Calculated properties

Crystal, Space group, System, Functional, Remark, Result, lab value
orthorhombic WRuCu2, #40, -, GGA-PBEsol, -, formation energy 0.21 eV per atom, -
B5P3Sb2, R3m, +2% biaxial strain in the (0001) plane, GGA-PBEsol, -, strain energy per atom 11.38 meV/atom; average in-plane stress (σ_xx + σ_yy)/2 (tensile > 0) 6.276 GPa, -
orthorhombic Hf2V2N3, #44, -, MACE-MPA-0 (machine-learned potential), -, atomic volume 11.6 Å^3/atom, -
tetragonal Ru3Al5, #107, -, PET-OMAD-S (machine-learned potential), -, atomic volume 14.0 Å^3/atom, -
RbKZn2P2, P-3m1, -, PET-OMat-S (machine-learned potential), -, atomic volume 26.0 Å^3/atom, -
Fe2CoGe, P4/mmm, on the lattice of Fe2SiGe, HSE, doubtful; without LO-TO splitting, highest-frequency Γ mode without LO–TO splitting 392 cm⁻¹, -
triclinic Cu2InAlTe2Se2, #1, -, LDA, -, formation energy -0.39 eV per atom, -
PtIr2Cu3, P-6m2, -, HSE03, -, theoretical bandgap 0.00 eV, -
L10 NiFe, #123, +1.2% shear strain between [001] and [100], MS1, -, DOS near E_F (about ±0.2 eV) 0.602 states/eV per atom; average Fermi velocity 5.106 10⁵ m/s; spin polarisation of the electronic states near the Fermi level -48.59 %; largest single-site spin moment (m_max) 2.794 μB; strain energy per atom 0.512 meV/atom; shear stress σ_s 1.245 GPa, "unstrained Fe0.5Ni0.5 (alloy, Fm-3m): ordered moment = 2.54 μB (single crystal, for Fe, 300 K, disordered, neutron scattering)"
tetragonal Ba3AlO4F, #140, -, GGA-PBEsol, -, softest optical mode frequency at q = 0 (negative if unstable) 35.74 cm⁻¹, -
orthorhombic In3GaAs2Sb2, #25, -, HISS, -, theoretical bandgap 0.31 eV, -
trigonal Hf2CoZnGe2, #156, -, LDA, -, formation energy -0.57 eV per atom, -
Pb3MgZnTe5, R3m, -, GGA-PBEsol, -, formation energy -0.39 eV per atom, -
tetragonal MoRh3Ga2, #123, -, HSE, -, compression modulus 248 GPa, -
MgCd2WN4, I-42m, -, SOGGA, -, theoretical minimum vertical band gap 2.175 eV, -
tetragonal lead(II) titanate, -, -1% uniaxial strain along [100], r²SCAN, without LO-TO splitting, highest-frequency Γ mode without LO–TO splitting 748 cm⁻¹, "unstrained PbTiO3 (tetragonal perovskite, P4mm): highest zone-centre phonon = 626.8 cm⁻¹ (ceramic, 300 K, unpolarised Raman)"
triclinic AlSeH, #1, on the lattice of GaSeH, LDA+SOC, -, theoretical bandgap 1.60 eV, -
orthorhombic In2Al3As3Bi2, #44, on the lattice of In2Al3As3Sb2, HSE, -, theoretical bandgap 0.43 eV, -
orthorhombic MgScInAl, #47, -, GGA-PBEsol, -, formation energy -0.37 eV per atom, -
tetragonal InGa4PSb4, #82, on the lattice of InAl4PSb4, HSE, -, theoretical bandgap 0.80 eV, -
trigonal Sn2SiC, #156, -1% uniaxial strain along [0001], r²SCAN, -, a 3.897 Å; lattice parameter c 6.479 Å; volumetric mass density 5.407 g cm⁻³; average nearest-neighbor distance ⟨d_NN⟩ 2.308 Å; minimum first-shell distance around C 2.205 Å; longest C–neighbour distance in the first coordination sphere 2.335 Å, -
monoclinic ordered Ga0.5Al0.5Sb, #11, -, SCAN, -, theoretical minimum vertical band gap 0.361 eV, -
Sn4PbGeSi2, Cm, -, MGGAC, -, DOS near E_F (about ±0.4 eV) 0.069 states/eV per atom, -
MgCd2S2Te, Imm2, -, PBE0, -, theoretical bandgap 2.70 eV, -